At the r2SCAN+rVV10 level, GeP<sub>2</sub>Br<sub>2</sub> [P2<sub>1</sub>, monoclinic] shows a ΔH<sub>f</sub> of -0.31 eV per atom. At the r2SCAN+D4 level, CuC<sub>4</sub>N<sub>3</sub> [P1, triclinic] shows a ΔH<sub>f</sub> of 0.46 eV per atom. According to r2SCAN+rVV10, In<sub>2</sub>Zr<sub>3</sub>S<sub>8</sub>Br<sub>2</sub> [C2/m, monoclinic] has a net magnetization of 0.00 μ_B/atom. According to r2SCAN meta-GGA, YPaS<sub>2</sub> [R-3m, rhombohedral] has a mass density of 7.58 g/cc, an energy relative to the most stable decomposition products of 14 meV atom⁻¹, an energy of cohesion of 6.09 eV per atom and a density of states at the Fermi level of 0.78 per eV per atom. According to r2SCAN's bands fitted to HSE06's (with spin-orbit coupling), Pd2ICl3 [P1] (temperature: 300, bands: hse06, carriers: holes, doping: 19) has an E<sub>g</sub> used (HSE06+SOC) of 1.33 eV. At the r2SCAN+rVV10 level, BiSiF<sub>6</sub> [C2/m, monoclinic] shows a volume per atom of 13.3 Å³ per atom. According to r2SCAN meta-GGA, CaSnTeO<sub>6</sub> [P312, trigonal] has a net magnetization of 0.00 μ_B/atom. At the HSE06+D3 level, PbHgS<sub>2</sub> [C2, monoclinic] shows a computed minimum direct energy gap of 1.82 eV and a mass density of 8.22 g/cc. At the r2SCAN meta-GGA level, PbBr2 [P321] shows a volume per atom of 30.5 Å³ per atom. In the lab, PbBr2 (Pnma) shows a volume of 30.34 Å³/atom (diffraction). According to r2SCAN+rVV10, CaAgSb [Pnma, orthorhombic] has a net magnetization of 0.00 μ_B/atom. At the r2SCAN meta-GGA level, Hg4Nb3S6 [P-62m] shows a volume per atom of 20.6 Å³ per atom. According to HSE06 hybrid DFT, K2MgH4 [I4/mmm] has a computed band gap of 4.56 eV. According to DFT-LDA, URe<sub>2</sub>B<sub>2</sub>C [Immm, orthorhombic] has a 1/α at 30.4 nm (TDDFT) of 27.5 nm, a 1/α at 58.4 nm (TDDFT) of 6.8 nm, a TDDFT reflectance at 30.4 nm of 1.05 % and a TDDFT reflectance at 58.4 nm of 19.2 %. At the anisotropic Eliashberg theory in PBEsol level, CsCl-type LuCd shows a superconducting critical temperature T<sub>c</sub> (anisotropic Migdal–Eliashberg) of 0.0 K. At the HSE06 hybrid DFT level, SrGa<sub>2</sub>Te<sub>4</sub> [I-4, tetragonal] shows a computed band gap of 2.41 eV. When SrGa2Te4 (I4/mcm) is measured, the band gap is 0.93 eV (powder, 295 K, diffuse reflectance). According to r2SCAN meta-GGA, CaAlSiO<sub>4</sub>(OH) [P2<sub>1</sub>2<sub>1</sub>2<sub>1</sub>, orthorhombic] has a highest piezoelectric coupling k² for thickness-longitudinal vibration of 0.1 %, a maximum longitudinal piezoelectric strain coefficient of 0.6 pC/N, a maximum longitudinal piezoelectric constant e<sub>33</sub> of 0.11 C m⁻², a maximum effective transverse piezoelectric coefficient e<sub>31</sub>,f of 0.22 C m⁻², a highest longitudinal piezoelectric g constant of 8.3 mV m/N and a highest thin-film figure of merit for energy harvesting (e31,f²/ε) of 0.6 GPa.